At the PBEsol+U level, trirutile NiTa2O6 (remark: on the crystal relaxed again in that, with a U of 6.2 eV on Ni) shows an electronic dielectric constant of 5.66.
At the r²SCANh level, tetragonal LiBa4Ga5Se12 (space group P-421c) (on the r2SCAN+rVV10 structure) shows a calculated minimum direct energy gap of 3.04 eV.
At the BLYP level, triclinic La4Cu6MnS10 (space group P-1) shows an average volume per atom of 21.1 Å3/atom. In experiments on it, the volume is 19.36 Å³/atom (diffraction).
At the DFT-LDA level, rhombohedral VCl3 (space group R-3) shows a ΔH_f of -1.44 eV per atom. Experiment gives it a formation enthalpy of -580.8 kJ/mol, or -1.505 eV/atom (298 K, standard value quoted from the CRC Handbook).
At the RPBE level, niter (KNO3) (remark: of the electrons alone, at long wavelengths) shows an index of refraction of 1.39 and an optical anisotropy Δn of 0.155. In experiments on it, the refractive index is 1.335 (at 589 nm, lower of two listed indices) and the size of the birefringence is 0.17 (orthorhombic nitre, at 589 nm).
According to HSE, orthorhombic Ag2VI3O11 (space group Pbca) has an average volume per atom of 15.0 Å3/atom.
According to r²SCANh, 2H-WSe2 (space group P63/mmc) (on the r2SCAN+rVV10 structure) has a calculated minimum direct energy gap of 2.01 eV. Experimentally, it has a smallest direct gap of 1.78 eV (2H, single crystal, 117 K, A exciton series limit, n = 2 to 5, thickness above 200 nm, exciton absorption series).
At the rev-vdW-DF2 level, stannite Cu2CdSnSe4 (space group I-42m) shows a ΔH_f of -0.34 eV per atom.
According to r²SCAN0, X2 phase Y2SiO5 has a static dielectric constant κ of 10.2. Experimentally, Y2SiO5 (C2/c) has a static permittivity of 10.39 (monoclinic, single crystal, along b, 296 K, multi-mode whispering gallery microwave resonator).
According to BLYP, perovskite RbMnF3 (space group Pm-3m) has a static dielectric constant κ of 10.9. Experiment gives it a static permittivity of 7.1 (single crystal, infrared reflectivity at room temperature).
According to revPBE, jamesonite (Pb4FeSb6S14) (remark: it relaxed far from the starting structure) has an a of 4.082 Å, a cell length b of 20.720 Å, a cell length c of 16.687 Å and a unit-cell angle β of 92.50 deg.
According to diffusion Monte Carlo, TeCl4 (space group C2/c) (on the r2SCAN+rVV10 structure) has an E_coh of 2.16 eV per atom. Experiment gives it a cohesive energy of 2.11 eV per atom (heats of formation).
At the r²SCAN0 level, o-LiBH4 shows an a of 7.192 Å, a cell length b of 4.365 Å and a cell length c of 6.516 Å.
At the r²SCAN0 level, berthierite (FeSb2S4) shows an average volume per atom of 23.0 Å3/atom. Measurements on FeSb2S4 (Pnma) find a volume of 21.77 Å³/atom (diffraction).
At the optB86b-vdW level, cubic Co3S4 (space group Fd-3m) shows a magnetic moment per atom of 0.00 μB per atom.
According to HSE, pseudowollastonite-type SrSiO3 has a calculated minimum direct energy gap of 6.47 eV.
According to PBE+D3, kotoite-type Ni3(BO3)2 (remark: D3 may have made this false) has an average volume per atom of 9.1 Å3/atom. Measurements on it find a volume of 9.07 Å³/atom (diffraction).
At the GGA-PBEsol level, Heusler Co2TiGa shows an average volume per atom of 11.9 Å3/atom. In experiments on it, the volume is 12.47 Å³/atom (diffraction).
At the GGA-PBE level, rock-salt LaSe (space group Fm-3m) shows a ΔH_f of -1.99 eV per atom. Experiment gives LaSe (Fm-3m) a formation enthalpy of -405 kJ/mol (cubic, 298 K).
According to r²SCAN-L, monoclinic TaCl4 (space group C2/m) has a ΔH_f of -1.52 eV per atom. In experiments on it, the formation enthalpy is -705 kJ/mol (monoclinic, 298 K).
According to HSE06+D3, HT-LiCoO2 has an average volume per atom of 7.6 Å3/atom. Measurements on it find a volume of 8.04 Å³/atom (298 K, diffraction).
According to revPBE+D3, beta′-CuZn has a longitudinal wave velocity v_l of 4.78 km/s, a transverse sound velocity v_t of 2.22 km/s and a Debye temperature θ_D of 284 K. Experiment gives it a Debye temperature of 291 K (calorimetric, specific heat below 4.2 K).
At the GGA-PBEsol level, vacancy-ordered layered perovskite Cs3Bi2Br9 shows a calculated band gap of 2.39 eV. Experimentally, it has an optical gap of 2.58 eV (layered vacancy-ordered triple perovskite, powder, 300 K, diffuse reflectance).
At the r²SCAN level, tetragonal Ta5Ge3 (space group I4/mcm) shows a ΔH_f of -0.42 eV per atom.